Within SevenNet-0 (machine-learned potential), Ba₂ZrSnO₆ (P4/mmm) (remark: without LO-TO splitting) is found to have a highest zone-center phonon frequency of 669 cm⁻¹. Within DFT-PBEsol, SnGe₃ (P6₃mc) (+1% (0001) biaxial strain) (remark: without LO-TO splitting) is found to have a highest zone-center phonon frequency of 254 cm⁻¹. HZO (HfZrO₄) (P-4m2) (-1.6% (001) biaxial strain) was studied in DFT-PBE (remark: without LO-TO splitting), where its highest zone-center phonon frequency equals 674 cm⁻¹. In experiments on unstrained Sb (rhombohedral beta-phase (grey arsenic type), R-3m), the highest zone-centre phonon is 149.2 cm⁻¹ (Raman spectroscopy). rhombohedral antimony (-2% (0001) biaxial strain) was studied in DFT-PBEsol (remark: without LO-TO splitting), where its highest zone-center phonon frequency equals 134 cm⁻¹. NaAsF₄ (R-3m) was studied in DFT (LDA) (remark: without LO-TO splitting), where its highest zone-center phonon frequency equals 463 cm⁻¹. In the lab, unstrained ZnS (F-43m) shows a highest zone-centre phonon of 276.9 cm⁻¹ (inelastic neutron scattering at room temperature). Within DFT-PBEsol, 4H-zinc sulfide (-1.5% (0001) biaxial strain) (remark: without LO-TO splitting) is found to have a highest zone-center phonon frequency of 345 cm⁻¹. InGaNAs (R3m) was studied in PET-OMat-S (machine-learned potential) (remark: without LO-TO splitting), where its highest zone-center phonon frequency equals 569 cm⁻¹. As measured, NaCl (Fm-3m) has a highest zone-centre phonon of 164 cm⁻¹ (film, far-infrared transmission). Within PET-OMat-S (machine-learned potential), sodium chloride (NaCl) (P6₃mc) (same cell size and shape as AgCl) (remark: without LO-TO splitting) is found to have a highest zone-center phonon frequency of 233 cm⁻¹.